First-principles data

monoclinic selenium (Se) (C2/m, #12), external pressure of 1.5 GPa | r2SCAN | volume 22 Å³ per atom [observed: Se (P21/c) at ambient pressure: volume = 28.47 Å³/atom (173 K, diffraction)]
Ta2O5 (Cmmm), -0.8% uniaxial strain along [100] | PET-MAD-S 1.6+D3(BJ) (machine-learned potential) | volume 14 Å³ per atom [observed: unstrained Ta2O5 (Pmmm): volume = 12.73 Å³/atom (diffraction)]
SC16 copper(I) bromide, external pressure of 2 GPa | GFN1-xTB (tight binding) | volume 21 Å³ per atom [observed: CuBr (F-43m) at ambient pressure: volume = 23.03 Å³/atom (diffraction)]
delta-molybdenum mononitride (P6_3mc, #186) | PET-MAD-S 1.6 (machine-learned potential) | volume 10 Å³ per atom [observed: volume = 10.01 Å³/atom (diffraction)]
tetragonal ZrSiGe2 (P-4m2, #115) | PBEsol | volume 24 Å³ per atom
trigonal ordered Cd0.5Zn0.5S (P3m1, #156), biaxially strained by +2.4% in the (10-10) plane | PBE | volume 24 Å³ per atom
orthorhombic NiPtCoW (Pmmm, #47), biaxially strained by +0.8% in the (001) plane | PBEsol | volume 13 Å³ per atom
tetragonal Cu2MgO4 (I4_1/a, #88) | SevenNet-l3i5 (machine-learned potential) | volume 10 Å³ per atom
monoclinic SnPdCuAg (Pm, #6) | r2SCAN | volume 16 Å³ per atom
cubic trichromium silicide (Cr3Si) (Pm-3n, #223), biaxially strained by -2.4% in the (111) plane | PET-OMAD-S (machine-learned potential) | volume 11 Å³ per atom [observed: unstrained Cr3Si (Pm-3n): volume = 11.81 Å³/atom (diffraction)]
SrCaSn2O6 (Fm-3m) | PBE+D3 | volume 14 Å³ per atom
cubic GaCuCs2I6 (Fm-3m, #225) | PET-MAD-S 1.6 (machine-learned potential) | volume 37 Å³ per atom